When Fe3TeO6 (R3) (+1.5% uniaxial strain along [0001]) is calculated with DFT-PBE, the lattice parameter a is 5.263 Å, the c is 14.24 Å, the mass density is 5.704 g/cc, the avg. NN distance r_NN is 2.009 Å, the shortest Fe–neighbor distance in the first coordination shell is 1.971 Å and the distance from Fe to its farthest first-shell neighbor is 2.161 Å.

We ran DFT-PBE on PbCdS₂ (R3m) and found that its volume per atom is 31 Å³ per atom.

We ran DFT-PBE on RuNiGeSi (Pm) ((001) biaxial strain, ε = -1%) and found that its E(ε) − E(0) is 2.701 meV/atom and its average in-plane stress (tensile positive) is -3.117 GPa.

We ran HSE06@PBE on Sr2ZrPbO6 (I4/m) and found that its calculated min. direct gap is 4.008 eV.

We ran DFT-r2SCAN on orthorhombic perovskite SrRuO₃ ((100) biaxial strain, ε = +2.4%) and found that its lattice parameter a is 5.389 Å, its b lattice parameter is 8.039 Å, its c is 5.701 Å, its mass density is 6.365 g/cc, its avg. NN distance r_NN is 2.096 Å and its shortest Ru–neighbor distance in the first coordination shell is 1.981 Å. When SrRuO3 (orthorhombic perovskite (GdFeO3 type), Pnma) is measured, a = 5.567, b = 5.53, c = 7.845 Å (300 K, Pbnm setting, x-ray and neutron diffraction, on the paper's own axes). When unstrained SrRuO3 (orthorhombic perovskite, Pnma) is measured, the density is 6518 kg/m³.

When BaHg (Pm-3m) is calculated with PBE+D4, the volume per atom is 36 Å³ per atom.

When Zn3SeTe2 (P3m1) is calculated with PET-OMat-S (machine-learned potential), the ΔH_f is -0.5 eV/atom.

We ran DFT-r2SCAN on RuRh (R-3m) ((11-20) biaxial strain, ε = -2.25%) and found that its volume per atom is 13 Å³ per atom.

We ran DFT-PBE on Au2Ta2P3Cl3 (Amm2) (on the lattice of Ag2Ta2P3Cl3) and found that its avg. NN distance r_NN is 2.508 Å and its average of the 4 shortest interatomic distances from the Au site is 2.580 Å.

We ran MACE-MPA-0+D3(BJ) (machine-learned potential) on ordered CuIn₀.₅Al₀.₅O₂ (P-3m1) (+3.6% uniaxial deformation along [1-100]) and found that its E(ε) − E(0) is 6.166 meV/atom and its uniaxial stress σ (positive in tension) is 4.601 GPa.

When PbHgSeTe (R3m) is calculated with revTPSS, the m_e* is 0.08 mₑ.

When Ge2Si (Imm2) is calculated with DFT-PBE, the B_0 is 69 GPa.